Within DFT (r2SCAN), Al2CuNi3Hf2 [P3m1, no. 156] is found to have a V/N of 14.4 Å³ per atom. Within DFT (PBEsol), BiInAu [C2/m, no. 12] is found to have a V/N of 25.7 Å³ per atom. Within DFT (PBEsol), hcp Cu is found to have a V/N of 11.4 Å³ per atom. In the lab, Cu (Fm-3m) shows a volume of 11.60 Å³/atom (diffraction). Within DFT (LDA), AlSr3O [Pm-3m, no. 221] is found to have a V/N of 25.6 Å³ per atom. TiInAg3Se4 [P-43m, no. 215] was studied in DFT (LDA), where its V/N equals 26.1 Å³ per atom. Hg2Ag3CuSi2S8 [P1, no. 1] was studied in DFT (PBEsol), where its V/N equals 20.9 Å³ per atom. AgAu4Nb [P4/mmm, no. 123] was studied in MACE-MPA-0 (machine-learned potential), where its V/N equals 17.9 Å³ per atom. Al3Au4 [Fmmm, no. 69] was studied in DFT (PBEsol), where its V/N equals 16.2 Å³ per atom.